Calculated properties

When CdI2-type HfS$_{2}$ (-1% uniaxial strain along [0001]) is calculated with r2SCAN+D3(BJ), the volume is 22.0 A^3/atom.
We ran HSE06 on VPbO2 in R-3m and found that its volume is 14.4 A^3/atom.
We ran LDA on K$_{2}$HgSiSe$_{4}$ in I$\bar{4}$2m, no. 121 (on the lattice of K2HgGeSe4) and found that its theoretical minimum vertical band gap is 1.891 eV.
When Ca$_{2}$CrSbO$_{6}$ in C2/m, no. 12 (spins 120° spiral) is calculated with HSE06, the net magnetic moment μ is 0.00 μB/atom. As measured, Ca2CrSbO6 (P21/c) has a saturation moment per atom of 0.235 μB (polycrystal, 2 K, magnetization).
We ran rev-vdW-DF2 on BaNbP$_{2}$ in R$\bar{3}$m, no. 166 and found that its D(E) averaged from about 0.2 eV below to about 0.2 eV above E$_{F}$ is 0.667 states/eV per atom and its mean Fermi velocity ⟨v$_{F}$⟩ is 3.485 10⁵ m/s.
We ran LDA (VWN) on Cs$_{2}$MgH$_{4}$ in I4/mmm, no. 139 and found that its theoretical band gap is 2.70 eV.
We ran r²SCAN on Ge3Si3N8 in R3 (on the lattice of Zr3Si3N8) and found that its theoretical band gap is 0.83 eV.
We ran PET-OMat-S (machine-learned potential) on CrPt4CoP in P4/mmm and found that its compression modulus is 186 GPa.
We ran HSE06 on Cd$_{4}$Hg$_{3}$S$_{6}$Se in R3m, no. 160 and found that its volume is 26.2 A^3/atom.
We ran rVV10 on MoPt$_{3}$S$_{8}$ in C2/m, no. 12 (remark: not the ground state) and found that its volume is 19.5 A^3/atom.
We ran HSE06 on Al$_{2}$Te$_{3}$ in I4$_{1}$md, no. 109 (+1.2% uniaxial strain along [110]) and found that its average lateral strain is -0.463 %.
We ran HSE06 on Ag2Se in Pn-3m and found that its theoretical band gap is 2.42 eV. As measured, Ag2Se (P212121) has a band gap of 0.2 eV (polycrystal).
We ran r²SCAN on ScRuZn$_{5}$ in P4/mmm, no. 123 and found that its elastic stiffness coefficient c$_{33}$ is 120.9 GPa, its elastic stiffness coefficient c$_{44}$ is 35.72 GPa, its Poisson's ratio (Hill) is 0.357, its longitudinal wave velocity of the polycrystalline aggregate is 4.445 km/s, its aggregate shear-wave velocity V$_{S}$ is 2.093 km/s and its elastic-constant Debye temperature T$_{D}$ is 274.9 K.
We ran HSE06 on CdZn in Pm$\bar{3}$m, no. 221 and found that its theoretical band gap is 0.00 eV.
When CaHfPb$_{2}$O$_{6}$ in P4mm, no. 99 is calculated with GGA-PBEsol, the softest optical mode frequency at q = 0 (negative if unstable) is -80.32 cm^-1.
We ran vdW-DF-cx on Zn4HgSeTe4 in P1 (+2.4% biaxial strain in the (001) plane, other dimensions held) and found that its electron band mass is 0.06 m_0.
We ran vdW-DF2 on LiFeBr$_{2}$I$_{2}$ in C2, no. 5 (-0.75% biaxial strain in the (001) plane) and found that its electron band mass is 6.53 m_0.
We ran PBE0 on Cd$_{8}$SSe$_{7}$ in P3m1, no. 156 and found that its theoretical band gap is 2.22 eV.
We ran GGA-PBEsol on Ca$_{2}$GeS$_{4}$ in P2$_{1}$/m, no. 11 and found that its enthalpy of formation is -1.38 eV/atom.
We ran r²SCAN on CsAlSe$_{2}$O$_{8}$ in P$\bar{3}$m1, no. 164 (at 8 GPa) and found that its volume is 14.5 A^3/atom.
We ran PBEsol+SOC on VMn$_{2}$Si in P4/mmm, no. 123 (+1.5% biaxial strain in the (001) plane) and found that its D(E) averaged from about 0.2 eV below to about 0.2 eV above E$_{F}$ is 0.795 states/eV per atom, its maximum spin magnetic moment on a single atom is 0.565 Bohr magnetons and its max. abs. orbital moment on a single atom is 0.011 Bohr magnetons.
When ThCr2Si2-type BaCu$_{2}$S$_{2}$ (-1.5% uniaxial strain along [110]) is calculated with GGA-PBEsol, the energy difference ΔE with respect to the unstrained lattice is 1.036 meV/atom and the uniaxial stress σ (positive in tension) is -1.167 GPa.
We ran MACE-MPA-0 (machine-learned potential) on ScZr7 in Immm (remark: without LO-TO splitting) and found that its highest optical phonon frequency at Γ is 143 cm^-1.
We ran GGA-PBEsol on TaNb$_{3}$Co$_{8}$Al$_{4}$ in Pm$\bar{3}$m, no. 221 and found that its enthalpy of formation is -0.45 eV/atom.
When BiNS$_{2}$F$_{6}$ in Cmmm, no. 65 is calculated with rev-vdW-DF2, the electron band mass is 1.75 m_0.
We ran r²SCAN on Co$_{2}$AgCu in Pmma, no. 51 and found that its volume is 12.7 A^3/atom.
We ran GGA-PBEsol on SnSi$_{7}$C$_{2}$Ge$_{6}$ in R3m, no. 160 (+1.6% biaxial strain in the (0001) plane) and found that its volume is 19.6 A^3/atom.
We ran r2SCAN+D3(BJ) on cyclododecasulfur (S) (+2.4% biaxial strain in the (010) plane, other dimensions held) and found that its theoretical minimum vertical band gap is 2.569 eV.
We ran BEEF-vdW on TaRh in P2$_{1}$/m, no. 11 and found that its volume is 16.2 A^3/atom.
When C$_{4}$H$_{8}$N$_{2}$O$_{2}$Se in P$\bar{1}$, no. 2 (+3% uniaxial strain along [010]) is calculated with rVV10, the theoretical minimum vertical band gap is 2.308 eV.
We ran r²SCAN on LiMgFeO3 in Imm2 and found that its electron band mass is 3.25 m_0.
When WCrPt$_{2}$ in Cmmm, no. 65 is calculated with SevenNet-l3i5 (machine-learned potential) (remark: not the ground state; without LO-TO splitting), the highest optical phonon frequency at Γ is 240 cm^-1.